Computed values

| Crystal | Symmetry | Case | Functional | Remark | Magnetic moment [Bohr magnetons per atom] | measured |
|---|---|---|---|---|---|---|
| tetragonal barium calcium ruthenium oxide (Ba2CaRuO6) | I4/m | - | r2SCAN meta-GGA | not the ground state | 0.20 | - |
| orthorhombic V4Nb2MoWS16 | Amm2 | - | rVV10 | - | 0.16 | - |
| MoSi3C4 | Fmm2 | Aem2 order | r2SCAN meta-GGA | - | 0.25 | - |
| LiFeBr2I2 | C2 | +0.75% biaxial strain in the (001) plane | rSCAN | - | 0.00 | - |
| monoclinic manganese niobium sulfide (Mn2NbS4) | C2/m | - | PBEsol+SOC | - | 0.63 | - |
| rhombohedral vanadium hafnium niobium sulfide (VHfNbS6) | R3 | - | TASK | - | 0.22 | - |
| CrV2CN2 | Fmmm | - | BEEF-vdW | - | 0.00 | - |
| hexagonal intermetallic NdCuAl | P-62m | - | DFT (PBEsol) | - | 1.14 | saturation moment per atom 0.6 μB (Fe2P type, printed per rare-earth atom) |
| monoclinic Tl2RuCl2Br4 | C2/m | -0.75% biaxial strain parallel to (010) | SOGGA | - | 0.22 | - |
| trigonal Na3Ag3Zn2NiO6 | P31m | - | MN15-L | - | 0.19 | - |
| tetragonal intermetallic Fe3Ni | P4/mmm | - | PBEsol+SOC | - | 2.13 | - |
| tetragonal HfZrTi2Mn2Ru2 | P-4m2 | - | WC | - | 0.07 | - |
| trigonal chromium bismuth telluride (Cr2BiTe6) | P-31m | - | DFT-LDA | - | 0.48 | - |
| CaCu2Zn3O6 | P31m | - | r2SCAN meta-GGA | - | 0.17 | - |
| orthorhombic zirconium cobalt nickel germanide (ZrCo5NiGe6) | Cmm2 | biaxially strained by +2% in the (010) plane, cell otherwise fixed | r2SCAN meta-GGA | - | 0.46 | - |
| orthorhombic FePt (iron platinum) | Pmma | - | MVS | - | 0.00 | FePt (P4/mmm): saturation moment per atom 1.7 μB (magnetization) |